{"formula": "AlNaS2", "sg": "No. 166", "xc": "DFT (PBEsol)", "lowest optical phonon at the zone centre (negative if imaginary) [cm⁻¹]": 142.3, "mean electronic relative permittivity": 5.328, "mean lattice thermal conductivity at 300 K [W/(m K)]": 6.091, "lattice thermal conductivity across the c axis at 300 K [W/(m K)]": 7.575, "lattice thermal conductivity along the c axis at 300 K [W/(m K)]": 3.123, "mean lattice thermal conductivity at 300 K with a single isotope of each element [W/(m K)]": 6.118}
{"formula": "TiNb5N6", "sg": "P-62m", "xc": "PET-OMat-S (machine-learned potential)", "remark": "without LO-TO splitting", "highest zone-center phonon [cm-1]": 654}
{"formula": "Ru4FeMnHf2", "sg": "No. 139", "xc": "r2SCAN+rVV10", "magnetic moment [μB/atom]": 0.95}
{"formula": "In2MgSr3", "sg": "No. 123", "xc": "DFT (PBEsol)", "resistivity times mean free path, ρλ (in the basal plane) [10⁻¹⁶ Ω m²]": 15.22, "resistivity times mean free path, ρλ (along c) [10⁻¹⁶ Ω m²]": 19.51, "Poisson's ratio (Hill average)": 0.253, "longitudinal speed of sound in a polycrystal [km/s]": 3.355, "transverse speed of sound in a polycrystal [km/s]": 1.929, "elastic Debye temperature [K]": 198.6}
{"formula": "GeC", "sg": "No. 136", "xc": "DFT (PBEsol)", "static dielectric constant": 10.9}
{"formula": "BiSAt", "sg": "No. 11", "case": "+4.5% uniaxial strain along [100]", "xc": "HSE06+D3(BJ)", "volume [Å³/atom]": 34.2}
{"formula": "half-Heusler RuZrTe", "xc": "revTPSS", "volume [Å³/atom]": 20.4}
{"formula": "Zn2MgO3", "sg": "No. 119", "case": "+1% biaxial strain in the (001) plane", "xc": "hybrid DFT (HSE06)", "computed smallest direct gap [eV]": 3.175, "observed": "Zn2MgO3 (alloy, P63mc): band gap 3.99 eV (film, optical transmission)"}